Within r2SCAN, Ba3NF3 [No. 11] is found to have an ion-clamped dielectric constant (r²SCAN) of 3.60.
LiSr2BiSe [P4/nmm] was studied in r2SCAN, where its ion-clamped dielectric constant (r²SCAN) equals 7.40.
Li3Cu2Al5S10 [No. 4] was studied in r2SCAN, where its ion-clamped dielectric constant (r²SCAN) equals 4.74.
Within r2SCAN, InGeAsO6 [No. 149] is found to have an ion-clamped dielectric constant (r²SCAN) of 3.92.
Within r2SCAN, Ag2PbO2 [C2/c] is found to have an ion-clamped dielectric constant (r²SCAN) of 6.84.
Within r2SCAN, delafossite CuGaO2 is found to have an ion-clamped dielectric constant (r²SCAN) of 5.46.
Within r2SCAN, HgCdBe3Se5 [No. 4] is found to have an ion-clamped dielectric constant (r²SCAN) of 6.58.
Ba2CaO2I2 [I4/mmm] was studied in r2SCAN, where its ion-clamped dielectric constant (r²SCAN) equals 3.89.
SrO [No. 221] was studied in r2SCAN, where its ion-clamped dielectric constant (r²SCAN) equals 4.09. Experiment gives SrO (rock salt, Fm-3m) an electronic permittivity of 3.3.
HfSn3O8 [No. 65] was studied in r2SCAN, where its ion-clamped dielectric constant (r²SCAN) equals 4.14.
KTaO3 [Pm-3m] was studied in r2SCAN, where its ion-clamped dielectric constant (r²SCAN) equals 4.91. Experiment gives it an electronic permittivity of 4.3 (single crystal, infrared reflectivity).
Within r2SCAN, La3Si6N11 [No. 100] is found to have an ion-clamped dielectric constant (r²SCAN) of 5.12.
Within r2SCAN, Li3Cd2SbO6 [C2/m] is found to have an ion-clamped dielectric constant (r²SCAN) of 3.69.
Within r2SCAN, Ta3Ir4Al2Sb3 [No. 215] is found to have an ion-clamped dielectric constant (r²SCAN) of 16.47.
V2W2O11 [No. 166] was studied in r2SCAN, where its ion-clamped dielectric constant (r²SCAN) equals 5.74.
HgGa2SnP4 [No. 82] was studied in r2SCAN, where its ion-clamped dielectric constant (r²SCAN) equals 11.34.
CdBeTe2 [No. 122] was studied in r2SCAN, where its ion-clamped dielectric constant (r²SCAN) equals 7.36.
Within r2SCAN, Rb2Y3BO4N2 [R-3m] is found to have an ion-clamped dielectric constant (r²SCAN) of 3.67.
Rb3Sr2TaO6 [C2/m] was studied in r2SCAN, where its ion-clamped dielectric constant (r²SCAN) equals 3.40.
Within r2SCAN, CsCu3Ge4Si3S12 [P-43n] is found to have an ion-clamped dielectric constant (r²SCAN) of 6.62.
Tl3AgI4 [No. 59] was studied in r2SCAN, where its ion-clamped dielectric constant (r²SCAN) equals 6.01.
Ta2Co2GaAs [I-42d] was studied in r2SCAN, where its ion-clamped dielectric constant (r²SCAN) equals 18.88.
Li3Cd2NbO6 [No. 70] was studied in r2SCAN, where its ion-clamped dielectric constant (r²SCAN) equals 4.47.
PdGa5Al3O14 [No. 146] was studied in r2SCAN, where its ion-clamped dielectric constant (r²SCAN) equals 4.92.